Simulation summary

compound	symmetry	functional	remark	result	experimental value
rhombohedral HgNa3O12Ru4	R3	HSE06	-	maximum local magnetic moment 1.55 μB; magnetisation μ0M 0.05 T	-
Cu4Hf3S8	P4332	r2SCAN+rVV10	-	theoretical density 6.01 g/cm3; energy relative to competing phases 18 meV/atom; cohesive energy 5.24 eV per atom	-
monoclinic Al39AsP40	Cm	r²SCAN	-	average volume per atom 20.6 A^3/atom	-
Tl3Mo4O12	R-3	r2SCAN+U	-	incompressibility 16 GPa	-
triclinic CuLi11Nb4O48Te8Zr4	P1	r2SCANh	-	average volume per atom 11.0 A^3/atom	-
monoclinic Cr3K2S6	C2/m	r²SCAN	-	shear modulus of elasticity 25 GPa; tensile modulus 65 GPa	-
La2Ga4O9	Pbam	r2SCANh	-	average volume per atom 13.1 A^3/atom	-
tetragonal Hf3O8Si	I-42m	an optimally tuned hybrid with spin-orbit coupling	-	calculated VBM–CBM gap 7.07 eV	-
RbYTeSe	R3m	r²SCAN	-	incompressibility 34 GPa	-
monoclinic Li2Nb4O11 (1 1 -1)	C2/c	r²SCAN	-	surface energy per unit area 0.86 J/m²	-
Fe2P-type FeMnP (10-11)	-	r²SCAN	-	surface energy per unit area 1.72 J/m²	-
tetragonal Ba4O10Sn3 (0 0 1)	I4/mmm	r²SCAN	-	ionization energy 3.92 eV	-
monoclinic Ca5CuO6	C2/m	r2SCAN+U+rVV10	-	E_f -2.82 eV per atom	-
tetragonal Co2KNd2Si2	I4/mmm	r2SCAN+rVV10	4f levels left out	calculated VBM–CBM gap 0.00 eV	-
trigonal Cu2S4SiSr	P3121	HSE06	-	calculated minimum vertical gap between the valence and conduction bands 3.29 eV; calculated Eg^SOC 3.28 eV	band gap 3.04 eV (powder, 295 K, diffuse reflectance)
orthorhombic Ag2S4SiSr	I222	r2SCAN+rVV10	-	theoretical density 4.43 g/cm3; energy relative to competing phases -14 meV/atom; cohesive energy 4.20 eV per atom	Ag2S4SiSr (tetragonal, I-42m): density 4.379 g/cm³ (X-ray density)